Task: estimate the r2SCAN+rVV10 result for PbTlNaO2 (space group C2/m).
Answer: shear modulus 20 GPa and Young's modulus 50 GPa

Q: What does HSE06 hybrid DFT give for NaIO2F2 (space group Cmcm)?
A: The calculated least direct gap is 6.14 eV.

Task: estimate the r2SCAN meta-GGA result for gamma-TiCu (space group P4/nmm).
Answer: bulk modulus 145 GPa

Task: estimate the r2SCAN meta-GGA result for stannite CdCu2SiTe4.
Answer: volume 28 Å³/atom

Task: estimate the r2SCAN meta-GGA result for NiFe7N2 (space group C2/m).
Answer: density 7.40 g/cm³, energy above competing phases 33 meV/atom, cohesive energy 4.75 eV/atom and states at Fermi level 0.54 per eV per atom

Q: What does HSE06 hybrid DFT give for PtNaKTe2 (space group Pmmn)?
A: The calculated band gap is 1.2 eV.

Task: estimate the r2SCAN+U result for Fe2P2O7 (space group Pmn21).
Answer: volume 16 Å³/atom
As measured, Fe2P2O7 (P21/c) has a volume of 10.37 Å³/atom (296 K, diffraction).

Task: estimate the r2SCAN meta-GGA result for AlMn8Nb3 (space group P3m1).
Answer: net magnetic moment 0.0 μB/atom

Task: estimate the r2SCAN meta-GGA result for Ni2Mn2N (space group P4/mmm).
Answer: largest atomic moment 4.10 μB, magnetisation 0.00 T, size of the spin polarisation at Fermi level 0.0 % and lead of parallel spins over the best other order -85 meV per magnetic atom

Q: What does r2SCAN+rVV10 give for ReAg2I6 (space group P-62m)?
A: The volume is 32 Å³/atom.

Task: estimate the r2SCAN meta-GGA result for Li10Pd2O7 (space group I-4m2).
Answer: volume 9 Å³/atom

Q: What does r2SCAN meta-GGA give for GdPS (space group Pnma)?
A: The formation energy is -1.8 eV/atom.

Q: What does r2SCAN+rVV10 give for Sr4SeS3 (space group C2/m)?
A: The formation energy is -2.5 eV/atom.

Q: What does DFT (PBE) give for LiYAl2 (space group Cmcm)?
A: The density is 3.12 g/cm³, the cohesive energy is 3.47 eV/atom and the states at Fermi level is 0.48 per eV per atom.

Task: estimate the r2SCAN+U result for VMn6O8 (space group P-42m).
Answer: volume 14 Å³/atom

Task: estimate the DFT (PBE) result for SnNi4Sc (space group F-43m).
Answer: density 8.01 g/cm³, energy above competing phases -19 meV/atom, cohesive energy 4.80 eV/atom and states at Fermi level 0.83 per eV per atom

Task: estimate the r2SCAN+U result for Fe3CsO4 (space group P-42c).
Answer: largest atomic moment 3.70 μB, magnetisation 0.21 T and lead of parallel spins over the best other order -154 meV per magnetic atom

Q: What does r2SCAN meta-GGA give for BeLi6N3 (space group R-3m)?
A: The volume is 9 Å³/atom.

Task: estimate the r2SCAN+U result for ZnPbF6 (space group R-3).
Answer: volume 14 Å³/atom
Measurements on ZnPbF6 (R-3) find a volume of 13.86 Å³/atom (diffraction).

Q: What does r2SCAN+rVV10 give for SrEuS2O6 (space group Pm) (remark: the magnetic order is undecided)?
A: The net magnetic moment is 0.7 μB/atom.

Q: What does DFT (PBE) give for bismuth selenochloride (BiSeCl) (space group Pnma)?
A: The net magnetic moment is 0.0 μB/atom.

Task: estimate the r2SCAN+rVV10 result for AuPrSb2 (space group P4/nmm) (remark: 4f moments left out).
Answer: net magnetic moment 0.0 μB/atom

Task: estimate the r2SCAN meta-GGA result for Gd6C2O5 (space group R-3m).
Answer: volume 15 Å³/atom

Task: estimate the r2SCAN meta-GGA result for Mo2BaAs2 (space group I4/mmm).
Answer: net magnetic moment 0.0 μB/atom